Calculated properties

Compound & Space group & System & Functional & Atomic volume [Å³/atom] & experiment \\
\hline
AuPdSn$_8$ & C222 & 1/1 SL & SCAN & 24.4 & - \\
ZrNbAl & P4/nmm & - & r2SCAN & 19.4 & - \\
VCrW6 & Pmmn & 2 + 2 superlattice & r2SCAN & 15.1 & - \\
PtY$_3$Zn$_2$ & P4/mmm & - & PET-OMat-S (machine-learned potential) & 22.3 & - \\
TiSnS4 & P2221 & 2 + 2 superlattice & PET-OMat-S (machine-learned potential) & 28.8 & - \\
AlPdY$_2$ & Amm2 & - & PBEsol & 22.8 & - \\
gallium vanadate & I$\bar{4}$ & - & PBEsol & 20.4 & - \\
BaHgO$_2$ & R$\bar{3}$m & - & SevenNet-l3i5 (machine-learned potential) & 25.2 & BaHgO2 (P6322): volume 20.59 Å³/atom (diffraction) \\
AgCdLaP$_2$ & P3m1 & - & HSE06 & 22.5 & - \\
HfSe$_8$Si$_2$Zr & I$\bar{4}$ & - & PET-OMAD-S (machine-learned potential) & 21.5 & - \\
ZnSe & P42/mnm & - & r2SCAN & 23.9 & ZnSe (F-43m): volume 22.55 Å³/atom (diffraction) \\
RuTa$_3$ & Cmcm & - & r2SCAN & 16.7 & - \\